GaMgNiO4 (#74) by DFT-r2SCAN => DOS near E_F (about ±0.4 eV) 0.135 states/eV per atom, electron spin polarization in an energy window around E_F 99.48 %
Ba2MnTeO6 (P4/mmm), P4/mmm order with 67% unlike pairs by DFT-PBEsol => average volume per atom 13.5 Å^3/atom; vs expt.: Ba2MnTeO6 (Fm-3m): volume 13.91 Å³/atom (diffraction)
Hg5Se5TeZn (#25) by DFT (LDA) => ΔE_f -0.24 eV per atom
Co8PtRh (#83), (001)-plane biaxial strain: +1% by DFT-r2SCAN => a-axis lattice constant 5.793 Å, lattice constant c 3.532 Å, mass per unit volume 10.78 g/cm3, ⟨d_NN⟩ 2.507 Å, min. Rh–1NN distance 2.560 Å, distance from rhodium to the furthest atom in its first coordination sphere 2.567 Å
Sc2ZrTiCo4 (P4/mmm) by DFT (LDA) => DOS near E_F (about ±0.2 eV) 0.859 states/eV per atom, electron spin polarization in an energy window around E_F 2.72 %, largest local spin magnetic moment μ_spin 0.524 Bohr magnetons
HI2Sc (#160), [1-100]–[0001] shear strain: +3% by HSE06+D3 (remark: doubtful) => CBM effective mass 0.99 m₀
FeLiSe2 (#141) by DFT-r2SCAN => DOS near E_F (about ±0.2 eV) 0.394 states/eV per atom, electron spin polarization in an energy window around E_F -19.63 %, largest local spin magnetic moment μ_spin 3.009 Bohr magnetons
C3H6Cl6Si3 (P-1) by r²SCAN+D3(BJ) => calculated E_g^dir 5.933 eV
NbS3Te3Ti2 (#156), using the Hf2NbS3Te3 cell parameters by HSE06+D3(BJ) => DOS near E_F (about ±0.2 eV) 0.338 states/eV per atom
Ir2YZn3 (#191) by PET-OMAD-S (machine-learned potential) => isotropic shear modulus μ (Hill approximation) 56.65 GPa, polycrystalline Young's modulus (Hill) 150.5 GPa, c11 197.0 GPa, c12 102.8 GPa, c13 114.3 GPa, c33 281.4 GPa
AlB5N3Sb3 (#38) by DFT-HSE06 => calculated energy gap 0.00 eV
BaCaMn4As4 (Pm) by DFT-PBEsol (remark: not the ground state) => mass per unit volume 6.163 g/cm3, ⟨d_NN⟩ 2.536 Å, a-axis lattice constant 6.986 Å, b-axis lattice constant 3.671 Å, lattice constant c 7.358 Å, β (conventional cell) 95.62 degrees
MnO8PbSb2 (#65), using the MnSnSb2O8 cell parameters by DFT-r2SCAN => magnetic moment 0.40 μB per atom
Lu3HfZn2Al6 (R3m) by DFT-r2SCAN => mass per unit volume 7.578 g/cm3, ⟨d_NN⟩ 2.800 Å, a-axis lattice constant 5.395 Å, lattice constant c 25.98 Å, ⟨d_NN⟩ (Lu site, 16-fold coordination) 3.186 Å
ε-Ag3Sn by SCAN (remark: doubtful: it includes the strain energy of another functional's geometry) => ΔE_f 0.01 eV per atom; vs expt.: formation enthalpy -18.8 kJ/mol (extrapolated from measurements at 327 to 427 K, at 298 K, by electromotive force measurements)
zirconium(IV) telluride (#205) by rev-vdW-DF2 => ΔE_f -0.61 eV per atom; vs expt.: ZrTe2 (P-3m1): formation enthalpy -294.1 kJ/mol, or -1.016 eV/atom (powder, 298.15 K, fluorine combustion calorimetry)